At the RPBE level, Ce3Ga3Ge2O10S3 in P-62c, no. 190 shows an average volume per atom of 17 Å^3/atom.
According to DFT-PBEsol, Heusler Co2TiSi has an average volume per atom of 11 Å^3/atom.
At the HSEsol level, V2CAs MAX phase shows an average volume per atom of 11 Å^3/atom.
According to BLYP, Hf2InC MAX phase in P6_3/mmc, no. 194 has an average volume per atom of 18 Å^3/atom.
According to LAK, LiH in Fm-3m has an average volume per atom of 8 Å^3/atom. As measured, it has a volume of 8.45 Å³/atom (diffraction).
At the DFT-r2SCAN level, orthorhombic LaGaO3 shows an average volume per atom of 12 Å^3/atom. Experiment gives LaGaO3 (Pnma) a volume of 11.78 Å³/atom (diffraction).
At the r2SCAN+D3 level, monoclinic NaNiO2 shows an average volume per atom of 10 Å^3/atom. Experiment gives it a volume of 9.98 Å³/atom (diffraction).
According to LAK, Sr2Si5N8 in Pmn2_1, no. 31 has an average volume per atom of 12 Å^3/atom.